Computed values

According to HSE06, polar orthorhombic (Pca21) Hf0.5Zr0.5O2 with Y on 12.5% of the cation sites and W on 6.25% of the cation sites (fully relaxed Hf13Zr13Y4W2O64 supercell, one special quasi-random structure) (remark: not checked against measurements) has a lattice constant a of 5.299 angstrom, a b-axis lattice constant of 5.077 angstrom and a unit-cell parameter c of 5.102 angstrom. According to r2SCAN+rVV10, polar orthorhombic (Pca21) ZrO2 with Al on 9.38% of the cation sites and V on 9.38% of the cation sites (fully relaxed Zr26Al3V3O64 supercell, one special quasi-random structure) (remark: not checked against measurements; the polar phase is strongly distorted) has a lattice constant a of 5.293 angstrom, a b-axis lattice constant of 5.000 angstrom and a unit-cell parameter c of 5.041 angstrom. At the PBEsol level, zinc blende GaN with Mg on 16.7% of the cation sites and Hf on 16.7% of the cation sites (stress-free, one quasi-random Ga32Mg8Hf8N48 cell) (remark: not checked against measurements) shows a lattice constant a of 4.603 angstrom. At the PBEsol level, rutile TiO2 with 2 La for Ti and 1 O vacancy in 8 formula units (lowest arrangement found, (110) film at 0% biaxial strain, space group P1, the ideal rutile cell's axes a ≤ b) (remark: not checked against measurements; the rutile cell is partly reconstructed; for one orientation of the dopants) shows an a of 5.105 angstrom, a b-axis length of 5.124 angstrom, a c-axis length of 3.043 angstrom, a V_cell/Z of 38.57 Å^3 and a maximum lattice angle deviation from 90° of 13.5 deg. At the r2SCAN level, YNi3Ga2 in P6/mmm shows an a of 8.864 angstrom and a c-axis length of 3.880 angstrom. Measurements on YNi3Ga2 (P6/mmm) find a = 8.7, c = 4.115 Å (diffraction). According to PBEsol, polar orthorhombic (Pca21) Hf0.5Zr0.5O2 with Ga on 12.5% of the cation sites and compensating vacancies on 3.12% of the O sites (stress-free, one quasi-random Hf14Zr14Ga4O62 cell) (remark: not checked against measurements) has a lattice constant a of 5.244 angstrom, a b-axis lattice constant of 5.013 angstrom and a unit-cell parameter c of 5.056 angstrom. According to r2SCAN+rVV10, w-AlN:Y with Y at 41.7% of cation sites (fully relaxed Al28Y20N48 supercell, one special quasi-random structure) (remark: not checked against measurements) has a lattice constant a of 3.415 angstrom and a unit-cell parameter c of 5.204 angstrom. According to r2SCAN+rVV10, rock salt AlN with Zn on 4.17% of the cation sites and Ta on 2.08% of the cation sites (stress-free, one quasi-random Al45Zn2TaN48 cell) (remark: not checked against measurements) has a lattice constant a of 4.060 angstrom.